r²SCAN predicts that AlP (#61) has an average volume per atom of 21.5 Å3/atom.

GGA-PBE predicts that Mg2Au (Pnma) has an average volume per atom of 19.5 Å3/atom. In experiments on it, the volume is 19.01 Å³/atom (diffraction).

GGA-PBE predicts that bismuthinite (Bi2S3) (#62) has an average volume per atom of 26.6 Å3/atom. Measurements on Bi2S3 (Pnma) find a volume of 24.91 Å³/atom (diffraction).

GGA-PBE gives CsCl-type TiRh an average volume per atom of 15.0 Å3/atom. Experimentally, TiRh (P4/mmm) has a volume of 14.95 Å³/atom (diffraction).

r2SCAN+rVV10 predicts that Cs2SrScBr6 (#187) has an average volume per atom of 36.2 Å3/atom.

GGA-PBE predicts that NiScTaO5 (Cmc21) has an average volume per atom of 12.7 Å3/atom.

r²SCAN gives CoOsAs4 (#10) an average volume per atom of 16.2 Å3/atom.

GGA-PBE predicts that La2Co3Ge5 (#72) (spin polarisation off) has an average volume per atom of 17.7 Å3/atom.

r²SCAN predicts that NbTc2Si (Fm-3m) has an average volume per atom of 14.4 Å3/atom.

r²SCAN gives Sr2Mn2CuP2N (Immm) an average volume per atom of 18.6 Å3/atom.

GGA-PBE predicts that Zr7Ta5Si6 (P-4m2) has an average volume per atom of 18.5 Å3/atom.

r2SCAN+U+rVV10 gives Rb2MoSCl4 (#12) an average volume per atom of 27.5 Å3/atom.

r2SCAN+rVV10 gives K2NiS2 (Immm) an average volume per atom of 22.2 Å3/atom.

r²SCAN predicts that LaPdH3 (#187) has an average volume per atom of 14.0 Å3/atom.

GGA-PBE gives Ba2Gd3H13 (#1) an average volume per atom of 12.4 Å3/atom.

r²SCAN gives VWO4 (#12) an average volume per atom of 10.6 Å3/atom.